rhombohedral Sr4PtO6 (R-3c), element: Sr | r2SCAN, harmonic | lowest optical phonon at Γ (negative if imaginary) by r2SCAN: 82 cm⁻¹ | highest phonon at Γ without the LO shift by r2SCAN: 564 cm⁻¹ | lowest phonon among the waves that double the cell (negative if imaginary) by r2SCAN: 58 cm⁻¹ | most imaginary phonon (negative, or 0 if there is none) by r2SCAN: 0 cm⁻¹ | top of the phonon spectrum by r2SCAN: 579 cm⁻¹ | mean phonon frequency by r2SCAN: 279 cm⁻¹
Ra2H (P3m1) | r2SCAN+rVV10 | largest atomic moment: 0.04 μB | magnetisation: 0.06 T | size of the spin polarisation at Fermi level: 36 % | lead of parallel spins over the best other order: 71 meV per magnetic atom
Nowotny–Juza lithium zinc arsenide | DFT-HSE06 | theoretical band gap: 1.5 eV [measured: band gap = 1.51 eV (300 K, optical absorption edge)]
hexagonal LiRh6B4 (P-6m2) | anisotropic Eliashberg theory in PBEsol | superconducting temperature by anisotropic Eliashberg theory: 0.0 K
monoclinic disodium tungstate (Na2WO4) (C2/c), gap: HSE06, wavelength: 278, thickness: 500 | an independent-particle absorption spectrum (r2SCAN+rVV10, shifted to HSE06's gap) | theoretical height of the onset of absorption above the band gap: 0.03 eV | refractive index at 278 nm: 2.18 | birefringence at 278 nm: 0.153 [measured: Na2WO4 (Fd-3m): refractive index = 1.679 (powder, at 589 nm, grain immersion)]
tetragonal Li2Mg2In3P5 (I-4m2) | DD-r2SCANH with spin-orbit coupling | excess of the least direct gap over the band gap by DD-r2SCANH: 0.00 eV
monoclinic LaBi2Te2I5 (P21/m) | HSE06+D3 | formation energy: -0.9 eV per atom
Cu2ZnSnS4 (Pmn21) | DFT-r2SCAN | formation energy: -0.6 eV per atom [measured: Cu2ZnSnS4 (I-4): formation enthalpy = -468 kJ/mol (at 298 K, by reaction calorimetry from simple sulphides)]
tetragonal YCu2Si2 (I4/mmm) | DFT-r2SCAN | theoretical band gap: 0.0 eV
rhombohedral CaYO(BO3) (R32) | DFT-r2SCAN | density: 4.00 g/cm³ | cohesive energy: 6.71 eV/atom
Rb2Pt3S4 (Fmmm) | r2SCAN+rVV10 | volume: 24 Å³ per atom [measured: volume = 25.59 Å³/atom (diffraction)]
hexagonal CaPb2F6 (P-62m) | DFT-r2SCAN | density: 7.38 g/cm³ | energy above competing phases: 23 meV/atom | cohesive energy: 4.54 eV/atom